## Mg3Cd4S6Se in Cm, Au substituting for Cd (site 1 of 4), 1 in 8
HSEsol results
calculated maximum gap around the Fermi energy: 1.510 eV
calculated energy gap between occupied and unoccupied states: 0.551 eV
net spin magnetization integrated over the cell: 1 μB
maximum local spin moment: 0.289 μB

## H2MnOCl2 in Pnma
r2SCAN results
calculated maximum gap around the Fermi energy: 3.067 eV
calculated energy gap between occupied and unoccupied states: 3.067 eV

## chalcopyrite magnesium silicon diphosphide in I-42d, No. 122
LDA results
calculated maximum gap around the Fermi energy: 1.212 eV
calculated energy gap between occupied and unoccupied states: 1.212 eV
measured: band gap = 2.34 eV (chalcopyrite, UV-vis-NIR transmittance)

## Ag4TeO4S in P213, No. 198, molybdenum substitutional on silver (3-fold site), sublattice concentration 1/16
r2SCAN results
remark: doubtful: the moment doesn't fit the electron count, so bands are partly filled on this k-mesh
calculated maximum gap around the Fermi energy: 0.593 eV
calculated energy gap between occupied and unoccupied states: 0.000 eV

## KScIn2Br6 in R3, No. 146, lead substitutional on indium (site 2 of 2), sublattice concentration 1/6
LDA results
calculated maximum gap around the Fermi energy: 2.429 eV
calculated energy gap between occupied and unoccupied states: 0.000 eV

## InGaAl2P4 in I-42m, No. 121, germanium substitutional on aluminum, sublattice concentration 1/16
PBEsol results
calculated maximum gap around the Fermi energy: 1.452 eV
calculated energy gap between occupied and unoccupied states: 0.000 eV

## Sc4InAlN6 in P2/m, No. 10, neutral scandium monovacancy (site 1 of 2), 24-atom supercell
HSE06 results
calculated maximum gap around the Fermi energy: 2.248 eV
calculated energy gap between occupied and unoccupied states: 0.000 eV

## MgZn2Te3 in I-4m2, No. 119
GW (G0W0 from r2SCAN) results
calculated maximum gap around the Fermi energy: 2.675 eV
calculated energy gap between occupied and unoccupied states: 2.675 eV

## Na2MnSnSe4 in P-4, No. 81, neutral sodium monovacancy (site 1 of 2), 32-atom supercell
HSE06 results
calculated maximum gap around the Fermi energy: 1.870 eV
calculated energy gap between occupied and unoccupied states: 0.000 eV
net spin magnetization integrated over the cell: 1 μB
maximum local spin moment: 4.534 μB

## MgCdZn4S6 in P3m1, No. 156, neutral interstitial hydrogen, 36-atom supercell
PBEsol results
remark: doubtful: the moment doesn't fit the electron count, so bands are partly filled on this k-mesh
calculated maximum gap around the Fermi energy: 1.598 eV
calculated energy gap between occupied and unoccupied states: 0.000 eV

## Mg2Cd5STe6 in Cm, neutral H interstitial, 28-atom cell
HSE06 results
calculated maximum gap around the Fermi energy: 1.379 eV
calculated energy gap between occupied and unoccupied states: 0.000 eV

## ordered Sr0.75Ca0.25O in Cmmm, No. 65
r2SCAN results
calculated maximum gap around the Fermi energy: 3.785 eV
calculated energy gap between occupied and unoccupied states: 3.785 eV

## Sb13PSe14Te7 in R3, No. 146
HSEsol+SOC results
calculated maximum gap around the Fermi energy: 0.339 eV
calculated energy gap between occupied and unoccupied states: 0.339 eV

## orthorhombic strontium hafnium oxide in Pnma, No. 62
HSE06 results
calculated maximum gap around the Fermi energy: 5.859 eV
calculated energy gap between occupied and unoccupied states: 5.859 eV
measured: SrHfO3 (Pnma): band gap = 6.1 eV (film, spectroscopic ellipsometry)

## YSc3Al2N6 in C2/m, neutral Y-on-Sc antisite (site 2 of 2), 36-atom cell
RS-DDH results
calculated maximum gap around the Fermi energy: 1.256 eV
calculated energy gap between occupied and unoccupied states: 1.256 eV

## Cd6Hg2PS7 in Amm2, close pair
LC-ωPBE results
remark: doubtful: the moment doesn't fit the electron count, so bands are partly filled on this k-mesh
calculated maximum gap around the Fermi energy: 1.976 eV
calculated energy gap between occupied and unoccupied states: 0.000 eV
net spin magnetization integrated over the cell: 1 μB
maximum local spin moment: 0.234 μB

## A-type yttrium(III) oxide, hydrogen substitutional on oxygen (6-fold site), 11.1% H-doped
HSE06 results
calculated maximum gap around the Fermi energy: 4.786 eV
calculated energy gap between occupied and unoccupied states: 0.000 eV
measured: undoped Y2O3 (cubic, Ia-3): band gap = 5.6 eV

## GaAl4N5 in Cm, neutral N vacancy (site 5 of 5), 50-atom cell
HSE06 results
calculated maximum gap around the Fermi energy: 2.940 eV
calculated energy gap between occupied and unoccupied states: 0.539 eV
net spin magnetization integrated over the cell: 1 μB
maximum local spin moment: 0.078 μB

## MgAuF5 in P-1, No. 2, neutral gold on the magnesium site, 28-atom supercell
HISS results
calculated maximum gap around the Fermi energy: 3.352 eV
calculated energy gap between occupied and unoccupied states: 3.352 eV
net spin magnetization integrated over the cell: 1 μB
maximum local spin moment: 0.651 μB

## lithium hexafluorohafnate in P-31m, No. 162, neutral fluorine monovacancy, 27-atom supercell
HSE06 results
calculated maximum gap around the Fermi energy: 6.583 eV
calculated energy gap between occupied and unoccupied states: 1.868 eV
net spin magnetization integrated over the cell: 1 μB
maximum local spin moment: 0.106 μB

## fergusonite lutetium orthoniobate
r2SCAN+rVV10 results
calculated maximum gap around the Fermi energy: 4.160 eV
calculated energy gap between occupied and unoccupied states: 4.160 eV

## Pb3Sn2Se2Te3 in R3m, No. 160, chlorine substitutional on selenium (next to 6 Pb), 16.7% Cl-doped
HSE06 results
remark: doubtful: the cells may differ in a second way, such as a distortion that only some of them made, so their differences needn't come from the stated change
calculated maximum gap around the Fermi energy: 0.588 eV

## Sn2Sb2Se5 in P-3m1, No. 164, arsenic substitutional on antimony, sublattice concentration 1/8
HISS results
calculated maximum gap around the Fermi energy: 0.561 eV
calculated energy gap between occupied and unoccupied states: 0.561 eV

## Ba2La2ZnW2O12 in R-3, No. 148, neutral tungsten self-interstitial, 38-atom supercell
r2SCAN+D3(BJ) results
calculated maximum gap around the Fermi energy: 1.324 eV
calculated energy gap between occupied and unoccupied states: 0.000 eV
measured: undoped Ba2La2ZnW2O12 (R-3): band gap = 3.75 eV (powder, diffuse reflectance)